Computed values

## tantalum niobium carbide TaNbC (space group P3m1), -3% uniaxial strain along [0001]
GGA-PBE results
V/N: 13.8 Å^3/atom

## lithium tantalum vanadium oxide Li2TaVO6 (space group R-3)
CHGNet 0.3.0 (machine-learned potential) results
V/N: 10.3 Å^3/atom

## Ga4N3P (space group P-6m2)
rev-vdW-DF2 results
V/N: 17.8 Å^3/atom

## ordered Ga0.5Al0.5P (space group P3m1)
revPBE results
V/N: 21.2 Å^3/atom

## ordered Ge0.5Sn0.5TiO3 (space group P4/mmm)
MACE-MPA-0 (machine-learned potential) results
V/N: 12.0 Å^3/atom

## Ni3Sn2Bi2 (space group Cm), +3% uniaxial strain along [100]
GGA-PBEsol results
V/N: 19.2 Å^3/atom

## ScB5P6 (space group Amm2)
GFN1-xTB (tight binding) results
V/N: 15.4 Å^3/atom

## Ga5SbAs6 (space group P3m1)
PET-OMat-S (machine-learned potential) results
V/N: 25.5 Å^3/atom

## Hg3Se2Te (space group P63mc)
PET-OMAD-S+D3(BJ) (machine-learned potential) results
V/N: 29.7 Å^3/atom

## ruthenium nickel germanide RuNiGe4 (space group R-3m)
PET-OMat-S (machine-learned potential) results
V/N: 16.6 Å^3/atom

## magnesium zinc oxide MgZn2O3 (space group P3m1), P3m1 order with 17% unlike pairs
GGA-PBEsol results
V/N: 11.9 Å^3/atom

## ordered BaZr0.5Ti0.5O3 (space group P4mm)
MACE-MPA-0+D3(BJ) (machine-learned potential) results
V/N: 14.2 Å^3/atom

## TiSiN (space group I-4m2)
PET-MAD-S 1.6 (machine-learned potential) results
V/N: 11.2 Å^3/atom

## ordered Hf0.5Zr0.5O2 (space group Pmmn)
r²SCAN results
V/N: 11.2 Å^3/atom

## magnesium tin arsenide MgSnAs2 (space group R3m)
MACE-MPA-0 (machine-learned potential) results
V/N: 28.7 Å^3/atom

## calcium copper aluminum antimonide CaCuAlSb2 (space group P3m1), -0.75% biaxial strain in the (0001) plane
SevenNet-0 (machine-learned potential) results
V/N: 26.2 Å^3/atom

## gallium aluminum antimonide GaAl2Sb3 (space group Cc)
PET-OMAD-S (machine-learned potential) results
V/N: 28.9 Å^3/atom

## ordered Cd0.25Mg0.75S0.75Te0.25 (space group P3m1), +1% biaxial strain in the (0001) plane
GGA-PBEsol results
V/N: 25.7 Å^3/atom

## ordered In0.75Ga0.25P (space group P-43m), -2.4% uniaxial strain along [110]
PBE+D3(BJ) results
V/N: 24.1 Å^3/atom

## AuIn2 (space group Fm-3m)
r²SCAN results
V/N: 23.6 Å^3/atom
measured: volume = 22.91 Å³/atom (diffraction)

## ordered Zn0.5Hg0.5S0.5Se0.5 (space group Pmm2)
Stillinger-Weber (force field) results
V/N: 23.9 Å^3/atom

## Cs2BiPb3 (space group R-3m)
SevenNet-l3i5 (machine-learned potential) results
V/N: 39.8 Å^3/atom

## HfN (hafnium mononitride) (space group P63/mmc)
GGA-PBE results
V/N: 11.8 Å^3/atom
measured: HfN (Fm-3m): volume = 11.53 Å³/atom (diffraction)

## Sn3GeSi2 (space group P3m1)
GGA-PBEsol results
V/N: 27.4 Å^3/atom